Computed values

We ran r²SCAN on La2Fe2CoPtB4 [C222, #21] (+1.5% uniaxial strain along [001], other dimensions held) and found that its calculated Eg is 0.0 eV.

We ran LDA on Mg2CdSnSe4 [Pmm2, #25] (on the lattice of Mg2PbSnSe4) and found that its density of states within about 0.2 eV of the Fermi energy is 0.097 states/eV per atom.

When Na2VS2F [C2/m] is calculated with HISS, the largest atomic spin magnetic moment is 1.854 Bohr magnetons.

We ran LDA on MoNbSe2Te2 [P3m1, #156] (remark: doubtful: it includes the strain energy of another functional's geometry) and found that its E_form is -0.4 eV atom⁻¹.

We ran r2SCAN+rVV10 on Mg4Co8Al3Si [Pm-3m] (on the lattice of Mg4Rh8Al3Si) and found that its calculated Eg is 0.0 eV.

When FeCo2PdNi4 [P-4m2, #115] is calculated with optPBE-vdW (remark: doubtful: it includes the strain energy of another functional's geometry), the E_form is 0.0 eV atom⁻¹.

When HfTa3Nb4 [I41/amd, #141] is calculated with PBEsol, the E_form is 0.0 eV atom⁻¹.

When MoCoGaC [P-6m2, #187] is calculated with RPA@r2SCAN, the E_form is 0.0 eV atom⁻¹.

When Ca4Ti3O10 [I4/mmm, #139] is calculated with PBEsol+U, the calculated Eg is 2.3 eV.

In the lab, Sb2VO5 (stibivanite, C2/c) shows a density of 5.12 g/cm³. In the lab, Sb2VO5 (C2/c) shows a = 17.989, b = 4.792, c = 5.5 Å (single crystal, single-crystal X-ray diffraction, on the paper's own axes). We ran r²SCAN on stibivanite (Sb2VO5) [C2/c, #15] (no spin) and found that its a is 18.06 Å, its lattice constant b is 4.830 Å, its cell length c is 5.400 Å, its ρ is 5.300 g cm⁻³ and its ⟨dNN⟩ is 1.893 Å.

We ran PET-MAD-S 1.6 (machine-learned potential) on Sn3GeSi10 [R3m] and found that its E_form is 0.1 eV atom⁻¹.

When Pb2Cd3SnS6 [P3m1, #156] is calculated with PBEsol, the calculated smallest direct gap is 0.519 eV.